MgS in P3m1 by HSE (remark: doubtful: it includes the strain energy of another functional's geometry) => formation energy -1.55 eV per atom [measured: MgS (niningerite, Fm-3m): formation enthalpy -348 kJ/mol, or -1.8 eV/atom (298.15 K)]
Ba2Sr4N3H3 in C2/m, +1.5% biaxial strain in the (010) plane, other dimensions held by vdW-DF2 => computed band gap 1.89 eV
Co2Cu3Al3 in Pmmm by SOGGA => density of states within about 0.2 eV of the Fermi level 0.506 states/eV per atom, spin polarisation near the Fermi level 1.44 %, largest spin moment on one atom 0.346 μB
CsAgO in I4/mmm by r²SCAN => elastic constant C33 46.92 GPa, elastic constant C44 5.64 GPa, Poisson's ratio (Hill average) 0.335, longitudinal speed of sound in a polycrystal 2.663 km/s, transverse speed of sound in a polycrystal 1.328 km/s, elastic Debye temperature 147.6 K
Au4CuGa in Cmmm by GGA-PBEsol => bulk modulus 159 GPa
MgCdY6Sn4 in P4/mmm by HSE => formation energy -0.57 eV per atom
vanadium monoxide (VO) in R-3m, relaxed from C2/m by WC => density of states within about 0.4 eV of the Fermi level 0.685 states/eV per atom
CuBiW2O8 in P1, at 10 gigapascals by r²SCAN => computed band gap 0.35 eV [measured: CuBiW2O8 (P1) at ambient pressure: band gap 1.8 eV (powder, UV-visible absorption)]